Re1 Ru1 Ta2(110) (Fm-3m, #225), slab thickness = 9.0 Å; DFT-PBEsol (remark: doubtful: it includes the strain energy of another functional's geometry); surface energy: 2.9 J/m²
S7 Se1 Sn2 Ti2 (P3m1, #156), neutral Ti_Sn (site 1 of 2), 36-atom supercell, referenced to the pure elements; MACE-MPA-0+D3(BJ) (machine-learned potential); formation energy: -2.1 eV
Hf1 O4 Ti1 (P2/c, #13); DFT-PBE (remark: doubtful: it includes the strain energy of another functional's geometry); formation energy: -3.2 eV per atom; vs experiment: Hf1 O4 Ti1 (orthorhombic alpha-PbO2 type, disordered, Pbcn): formation enthalpy -2034 kJ/mol (powder, 298 K, oxide-melt solution calorimetry with tabulated oxide enthalpies)
Al3NP2 (P3m1), neutral Al vacancy (next to 3 N and 1 P), 24-atom cell, from the pure elements; DFT-PBE (remark: doubtful: it includes the strain energy of another functional's geometry); formation energy: 4.3 eV
As1 Ga3 P1 Sb1 (P3m1, #156); DFT-PBEsol; density of states within about 0.4 eV of the Fermi level: 0.050 states/eV per atom
Al1 As2 Bi1 Ga2 In1 Sb1 (Pm, #6); DFT-PBE; computed gap between filled and empty levels: 0.019 eV
Ag2 Se1 (Cmcm, #63); DFT-PBEsol; volume: 22 Å³ per atom; vs experiment: Ag2 Se1 (P212121): volume 19.80 Å³/atom (diffraction)
As1 Ga2 In2 P1 Sb2 (P1, #1); DFT-PBE; volume: 29 Å³ per atom